Calculated properties

- ZnScTlSSe$_3$ [P1]: DFT-r2SCAN ΔH$_f$ -0.93 eV/atom
- YLuZnIn [I4/mmm]: DFT-HSE06 computed VBM–CBM gap 0.00 eV
- dreyerite (BiVO$_4$): DFT-r2SCAN bulk modulus K 125 GPa [measured: BiVO4 (C2/c): bulk modulus 150 GPa]
- ScZrNi$_2$ [Amm2]: revTPSS (remark: doubtful: it includes the strain energy of another functional's geometry) ΔH$_f$ -0.43 eV/atom
- MoP$_2$ [C2/m], -1.5% biaxial strain in the (001) plane: DFT-r2SCAN unit-cell edge length a 8.351 Å, unit-cell parameter b 3.122 Å, lattice parameter c 7.524 Å, mass per unit volume 6.097 g/cm³, average nearest-neighbor distance ⟨d$_{NN}$⟩ 2.374 Å, shortest center-to-vertex distance in the P coordination polyhedron 2.179 Å [measured: MoP2 (C2/m): c = 7.472 Å (X-ray diffraction, on the paper's own axes)]
- In$_3$AsN$_2$ [Cmc2$_1$]: DFT-PBEsol cell volume per atom 18.8 Å^3/atom
- MgHgS2 [C2/m], on the lattice of MgHgSe2: B3LYP computed minimum direct band gap 3.119 eV
- Mg3V2O8 [Cmce], +3.6% uniaxial strain along [001]: DFT-r2SCAN unit-cell edge length a 5.979 Å, unit-cell parameter b 11.34 Å, lattice parameter c 8.582 Å, mass per unit volume 3.458 g/cm³, average nearest-neighbor distance ⟨d$_{NN}$⟩ 1.795 Å, shortest center-to-vertex distance in the Mg coordination polyhedron 2.016 Å [measured: Mg3V2O8 (orthorhombic, Cmce): a = 6.065, b = 11.442, c = 8.316 Å (powder XRD, on the paper's own axes); unstrained Mg3V2O8 (orthorhombic, Cmce): density 3.473 g/cm³ (calculated crystallographic density)]
- Pb$_4$Hg$_2$S$_3$Se$_3$ [C2/m]: DFT-PBEsol computed VBM–CBM gap 0.00 eV
- Mg$_2$Y$_2$CuAu$_3$ [I4mm]: DFT-HSE06 computed VBM–CBM gap 0.00 eV
- 2H-WS$_2$, at 4.5 GPa: r2SCAN+D3(BJ) cell volume per atom 16.8 Å^3/atom [measured: WS2 (P63/mmc) at ambient pressure: volume 17.68 Å³/atom (diffraction)]
- HfCo$_2$ZnGe$_2$ [P$\bar{3}$m1]: DFT-PBEsol electrical resistivity at 300 K 46.6 micro-ohm cm